DFT results

With PBE0, we obtain for ordered Sn$_{0.375}$Ge$_{0.375}$Si$_{0.25}$ (Pmm2) (+1% uniaxial strain along [010]) a theoretical band gap of 0.00 eV. With PBEsol0, we obtain for InGa3P3As (P3m1) a theoretical band gap of 2.10 eV. With PBEsol, we obtain for intermetallic Fe$_{4}$PtNi$_{3}$ (P4/mmm) (+6.75% shear strain between [001] and [110]) a theoretical band gap of 0.00 eV. With LDA, we obtain for the calcium cadmium fluoride CaCdF$_{4}$ (P4/mmm) (+1.6% biaxial strain in the (100) plane) a theoretical band gap of 3.97 eV. Calculations on hafnium disulfide (Fd$\bar{3}$m) with PBE0@PBE yield a theoretical band gap of 2.24 eV. As measured, HfS2 (hexagonal) has a band gap of 2.0 eV (indirect). Calculations on GeSbScTe$_{4}$ (Cmme) (+1.6% biaxial strain in the (001) plane, other dimensions held) with PBE yield a theoretical band gap of 0.00 eV. With GW (G0W0@PBE), we obtain for aluminum chloride (C2/m) a theoretical band gap of 7.89 eV. Calculations on wurtzite aluminum antimonide (P6$_{3}$mc) (-4.5% biaxial strain in the (0001) plane, other dimensions held) with HSE06@PBE yield a theoretical band gap of 1.39 eV. As measured, unstrained AlSb (F-43m) has a band gap of 1.6 eV.